Simulation summary

niobium arsenide (NbAs) [I41md], cell parameters taken from NbP / r2SCAN meta-GGA / Hill shear modulus 97.01 GPa / Hill Young's modulus EH 258.3 GPa / elastic stiffness c11 395.0 GPa / elastic stiffness c12 225.7 GPa / elastic stiffness c13 192.8 GPa / elastic stiffness c33 312.2 GPa
sellaite (magnesium fluoride), cell parameters taken from CoF2 / r2SCAN meta-GGA / Hill shear modulus 51.08 GPa / Hill Young's modulus EH 126.1 GPa / elastic stiffness c11 119.0 GPa / elastic stiffness c12 67.49 GPa / elastic stiffness c13 44.36 GPa [experiment: unstrained MgF2 (P42/mnm): shear modulus 53.9 GPa, Young's modulus 137 GPa, C12 88 GPa (single crystal), C13 62 GPa (single crystal); unstrained MgF2 (tetragonal, P42/mnm): C11 137 GPa (single crystal, 298 K)]
cubic Na3PSe4 [I-43m] / DFT (PBEsol) / Hill shear modulus 7.53 GPa / Hill Young's modulus EH 20.42 GPa / elastic stiffness c11 40.77 GPa / elastic stiffness c12 15.29 GPa / elastic stiffness c44 5.21 GPa
BeHgZnTe3 [Cm] / MACE-MPA-0+D3(BJ) (machine-learned potential) / Hill shear modulus 20.28 GPa / Hill Young's modulus EH 53.96 GPa / Poisson's ratio (Voigt–Reuss–Hill average) 0.331 / longitudinal wave velocity of the polycrystalline aggregate 3.518 km/s / vt (polycrystal) 1.770 km/s / ΘD (elastic) 194.3 K
Zn4Se3Te [Cm] / Stillinger-Weber (force field) / Hill shear modulus 32.65 GPa / Hill Young's modulus EH 85.32 GPa
Ga2AlNAs2 [I-4m2] / DFT (PBE) (remark: doubtful) / Hill shear modulus 44.77 GPa / Hill Young's modulus EH 113.5 GPa / elastic stiffness c11 147.9 GPa / elastic stiffness c12 40.15 GPa / elastic stiffness c13 58.13 GPa / elastic stiffness c33 123.4 GPa
Fe2Ni [Cmcm] / SevenNet-l3i5 (machine-learned potential) / Hill shear modulus 38.40 GPa / Hill Young's modulus EH 108.0 GPa / maximum zone-centre vibrational frequency of the computational cell 269.0 cm⁻¹ / E − E(I4/mmm ordering) -44.69 meV atom⁻¹ / Poisson's ratio (Voigt–Reuss–Hill average) 0.406 / longitudinal wave velocity of the polycrystalline aggregate 5.457 km/s
TaSbO5 [Pm] / MACE-MPA-0 (machine-learned potential) (remark: doubtful) / Hill shear modulus 78.63 GPa / Hill Young's modulus EH 206.3 GPa / Poisson's ratio (Voigt–Reuss–Hill average) 0.312 / longitudinal wave velocity of the polycrystalline aggregate 6.714 km/s / vt (polycrystal) 3.511 km/s / ΘD (elastic) 482.5 K
Ti3VO6 [R3] / MACE-MPA-0 (machine-learned potential) / Hill shear modulus 57.42 GPa / Hill Young's modulus EH 157.6 GPa / elastic stiffness c11 275.8 GPa / elastic stiffness c12 167.5 GPa / elastic stiffness c13 173.0 GPa / elastic stiffness c33 278.7 GPa
CoPt [Pm-3m] / EAM (force field) (remark: doubtful: the cell is unstable against strain in DFT) / Hill shear modulus 40.96 GPa / Hill Young's modulus EH 116.1 GPa / elastic stiffness c11 245.7 GPa / elastic stiffness c12 226.7 GPa / elastic stiffness c44 95.86 GPa / Poisson's ratio (Voigt–Reuss–Hill average) 0.417 [experiment: CoPt (phase not stated): Young's modulus 196.13 GPa (tempered after quenching, partly ordered)]
HfNb2TiC4 [C2/m] / MACE-MPA-0 (machine-learned potential) / Hill shear modulus 189.9 GPa / Hill Young's modulus EH 467.9 GPa
SrAg2Al2 [I4/mmm] / PET-OMAD-S (machine-learned potential) / Hill shear modulus 22.18 GPa / Hill Young's modulus EH 59.29 GPa / elastic stiffness c11 102.0 GPa / elastic stiffness c12 21.15 GPa / elastic stiffness c13 54.04 GPa / elastic stiffness c33 84.16 GPa
In2GaP3 [I-4m2] / PET-MAD-S 1.6 (machine-learned potential) / Hill shear modulus 37.01 GPa / Hill Young's modulus EH 94.12 GPa / elastic stiffness c11 124.0 GPa / elastic stiffness c12 27.87 GPa / elastic stiffness c13 52.60 GPa / elastic stiffness c33 103.7 GPa
wurtzite gallium nitride [P63mc] / DFT-LDA / Hill shear modulus 109.8 GPa / Hill Young's modulus EH 278.1 GPa / elastic stiffness c11 355.9 GPa / elastic stiffness c12 135.4 GPa / elastic stiffness c13 100.4 GPa [experiment: shear modulus 118 GPa, Young's modulus 305 GPa (hexagonal, Voigt average of measured single-crystal stiffnesses), C11 390 GPa (single crystal, 300 K), C12 145 GPa (wurtzite), C13 110 GPa (wurtzite, 298 K)]
PtAu [R-3m] / EAM (force field) / Hill shear modulus 45.51 GPa / Hill Young's modulus EH 125.7 GPa / elastic stiffness c11 239.7 GPa / elastic stiffness c12 130.4 GPa / elastic stiffness c13 138.3 GPa / elastic stiffness c33 295.5 GPa
ScInO3 [C2/m] / SevenNet-0 (machine-learned potential) / Hill shear modulus 31.36 GPa / Hill Young's modulus EH 87.23 GPa / Poisson's ratio (Voigt–Reuss–Hill average) 0.391 / longitudinal wave velocity of the polycrystalline aggregate 5.754 km/s / vt (polycrystal) 2.437 km/s / ΘD (elastic) 348.2 K
PtAg3 [Pnnm] / EAM (force field) / Hill shear modulus 43.92 GPa / Hill Young's modulus EH 119.1 GPa
Fe6PtGe [P4/mmm] / SevenNet-l3i5 (machine-learned potential) (remark: doubtful: it relaxed to a cell whose proportions differ from the given one's by over 8%) / Hill shear modulus 34.68 GPa / Hill Young's modulus EH 95.80 GPa / elastic stiffness c11 159.0 GPa / elastic stiffness c12 112.4 GPa / elastic stiffness c13 125.0 GPa / elastic stiffness c33 168.9 GPa
Sc2GaAlO6 [Cm] / SevenNet-0 (machine-learned potential) / Hill shear modulus 64.78 GPa / Hill Young's modulus EH 170.6 GPa / Poisson's ratio (Voigt–Reuss–Hill average) 0.317 / longitudinal wave velocity of the polycrystalline aggregate 7.617 km/s / vt (polycrystal) 3.947 km/s / ΘD (elastic) 586.4 K
Ti3PtS8 [R-3m] / PET-MAD-S 1.6 (machine-learned potential) / Hill shear modulus 29.56 GPa / Hill Young's modulus EH 74.11 GPa / elastic stiffness c11 103.8 GPa / elastic stiffness c12 27.91 GPa / elastic stiffness c13 23.24 GPa / elastic stiffness c33 95.68 GPa
InAl3O6 [Cm] / MACE-MPA-0 (machine-learned potential) / Hill shear modulus 75.02 GPa / Hill Young's modulus EH 194.9 GPa / Poisson's ratio (Voigt–Reuss–Hill average) 0.299 / longitudinal wave velocity of the polycrystalline aggregate 7.663 km/s / vt (polycrystal) 4.105 km/s / ΘD (elastic) 615.9 K
Ge2CO2 [I-4m2] / MACE-MPA-0+D3(BJ) (machine-learned potential) / Hill shear modulus 58.38 GPa / Hill Young's modulus EH 146.4 GPa / elastic stiffness c11 286.9 GPa / elastic stiffness c12 33.16 GPa / elastic stiffness c13 60.37 GPa / elastic stiffness c33 101.3 GPa
Y2GaAl3N6 [Cm] / MACE-MPA-0+D3(BJ) (machine-learned potential) / Hill shear modulus 54.90 GPa / Hill Young's modulus EH 146.9 GPa / Poisson's ratio (Voigt–Reuss–Hill average) 0.338 / longitudinal wave velocity of the polycrystalline aggregate 7.090 km/s / vt (polycrystal) 3.509 km/s / ΘD (elastic) 501.3 K
In3GaSe4 [P3m1] / PET-OMat-S+D3(BJ) (machine-learned potential) / Hill shear modulus 15.68 GPa / Hill Young's modulus EH 39.76 GPa / elastic stiffness c11 69.41 GPa / elastic stiffness c12 22.49 GPa / elastic stiffness c13 13.06 GPa / elastic stiffness c33 36.35 GPa
Cu2Co2N [P4/mmm] / PET-OMat-S (machine-learned potential) / Hill shear modulus 64.09 GPa / Hill Young's modulus EH 170.9 GPa / elastic stiffness c11 291.2 GPa / elastic stiffness c12 88.06 GPa / elastic stiffness c13 123.8 GPa / elastic stiffness c33 286.6 GPa
Cd3SbAs [Cmme] / PET-MAD-S 1.6 (machine-learned potential) / Hill shear modulus 12.31 GPa / Hill Young's modulus EH 33.82 GPa
Sn2WO5 [C2/m] / PET-MAD-S 1.6 (machine-learned potential) / Hill shear modulus 17.53 GPa / Hill Young's modulus EH 44.92 GPa / Poisson's ratio (Voigt–Reuss–Hill average) 0.281 / longitudinal wave velocity of the polycrystalline aggregate 3.040 km/s / vt (polycrystal) 1.677 km/s / ΘD (elastic) 217.7 K
AuCr2MnO4 [C2/m] / MACE-MPA-0 (machine-learned potential) / Hill shear modulus 39.61 GPa / Hill Young's modulus EH 107.5 GPa
copper(I) chloride (CuCl) [P63mc], cell parameters taken from CuBr / PBE+D4 / Hill shear modulus 11.74 GPa / Hill Young's modulus EH 29.48 GPa / elastic stiffness c11 36.59 GPa / elastic stiffness c12 14.40 GPa / elastic stiffness c13 8.69 GPa [experiment: unstrained CuCl (F-43m): shear modulus 8.9 GPa, Young's modulus 24.8 GPa]
IrNi5Cu2Al8 [Cmmm] / SevenNet-l3i5 (machine-learned potential) / Hill shear modulus 31.78 GPa / Hill Young's modulus EH 89.30 GPa / Poisson's ratio (Voigt–Reuss–Hill average) 0.405 / longitudinal wave velocity of the polycrystalline aggregate 5.393 km/s / vt (polycrystal) 2.156 km/s / ΘD (elastic) 312.6 K
cubic perovskite cesium tin bromide / MACE-MPA-0 (machine-learned potential) / Hill shear modulus 9.33 GPa / Hill Young's modulus EH 24.02 GPa / elastic stiffness c11 41.56 GPa / elastic stiffness c12 7.44 GPa / elastic stiffness c44 6.08 GPa / Poisson's ratio (Voigt–Reuss–Hill average) 0.287
Ti3AlN4 [Pm-3m] / SevenNet-l3i5 (machine-learned potential) / Hill shear modulus 144.2 GPa / Hill Young's modulus EH 370.2 GPa / elastic stiffness c11 492.3 GPa / elastic stiffness c12 180.9 GPa / elastic stiffness c44 137.0 GPa